TiTaC2 (R-3m) | r2SCAN | ΔE_f -0.90 eV/atom
α-manganese monoarsenide | PBE | ΔE_f -0.21 eV/atom; vs measured: formation enthalpy = -59 kJ/mol, or -0.306 eV/atom (single crystal, 298.15 K)
LaZrAs (P4/nmm) | PBE | ΔE_f -0.99 eV/atom
ordered RuGe0.5Si0.5 (Fm-3m) | r2SCAN | ΔE_f -0.40 eV/atom
CaRh2Si2 (I4/mmm) | r2SCAN+rVV10 | ΔE_f -1.04 eV/atom
dimolybdenum trisulfide (P21/m) | r2SCAN | ΔE_f -0.82 eV/atom; vs measured: formation enthalpy = -387 kJ/mol (298 K)
KCu2Au4 (P4/mmm) | PBE | ΔE_f -0.09 eV/atom
BaRh (P63/mmc) | PBE | ΔE_f -0.16 eV/atom
LuIrSi3 (I4mm) | r2SCAN | ΔE_f -0.74 eV/atom
BaCeNi2N2 (Pmn21) | r2SCAN | ΔE_f -0.77 eV/atom
Li2BaI4 (Cccm) | r2SCAN+rVV10 | ΔE_f -1.65 eV/atom
Ac3PtGe2 (Pnma) | r2SCAN | ΔE_f -0.95 eV/atom
Tl5GaS4 (P-1) | optB86b-vdW | ΔE_f -0.46 eV/atom
Li4SiS4 (Pnma) | r2SCAN+rVV10 | ΔE_f -1.34 eV/atom
ThRuSi2 (Cmcm) | r2SCAN | ΔE_f -0.90 eV/atom
B2 IrAl (Pm-3m) | r2SCAN | ΔE_f -1.04 eV/atom; vs measured: formation enthalpy = -185 kJ/mol, or -0.961 eV per atom (give or take 0.018, by direct synthesis calorimetry)
NaScSe2 (R-3m) | r2SCAN | ΔE_f -1.84 eV/atom
Y2Pd2O7 (Fd-3m) | r2SCAN | ΔE_f -2.15 eV/atom
Cs2Ag2ZrTe4 (C222) | r2SCAN+rVV10 | ΔE_f -0.94 eV/atom
SrCCl (C2/m) | r2SCAN+rVV10 | ΔE_f -1.51 eV/atom
LaAl2 (I41/amd) | r2SCAN | ΔE_f -0.50 eV/atom; vs measured: LaAl2 (Fd-3m): formation enthalpy = -36 kcal/mol (298 K)
RbCu5S3 (Pmma) | r2SCAN | ΔE_f -0.46 eV/atom
CaMgS2 (R-3m) | r2SCAN | ΔE_f -2.04 eV/atom
In3Te4 (R-3m) | r2SCAN+rVV10 | ΔE_f -0.40 eV/atom